Calculated properties

WC run on trigonal Pb₂SnS₂Te in P3̄m1 finished: ΔH_f = -0.44 eV/atom
HSE06 run on tetragonal ordered Mg₀.₅Cd₀.₅Se in P4̄m2, (100) biaxial strain, ε = -0.75% finished: calculated minimum direct band gap = 2.358 eV
r²SCAN run on cubic Ba₂RuAlO₆ in Fm3̄m, +4.5% shear deformation between [110] and [001] (remark: not the ground state; without LO-TO splitting) finished: highest optical phonon frequency at Γ = 723 1/cm
PBEsol run on Zn5Se2Te3 in R3m finished: ΔH_f = -0.48 eV/atom
SOGGA run on tetragonal EuAgSeF in P4/nmm, uniaxial strain ∥ [110]: +1% finished: average DOS within approximately ±0.2 eV of the Fermi level = 2.515 states/eV per atom, spin polarization near the Fermi level = 98.61 %, maximum local spin moment = 6.586 μB, strain energy per atom = 0.432 meV per atom, axial stress under uniaxial loading (tensile positive) = 0.818 GPa
HSE06 run on wurtzite CdS in P63mc finished: calculated E_g = 2.22 eV; vs experiment: band gap = 2.5 eV
TM run on trigonal NaTlAu₂Te₂ in P3̄m1 finished: ΔH_f = -0.27 eV/atom
EAM (force field) run on orthorhombic Ni₂Al in Cmc2₁ (remark: doubtful: it relaxed to a cell whose proportions differ from the given one's by over 8%; without LO-TO splitting) finished: highest optical phonon frequency at Γ = 334 1/cm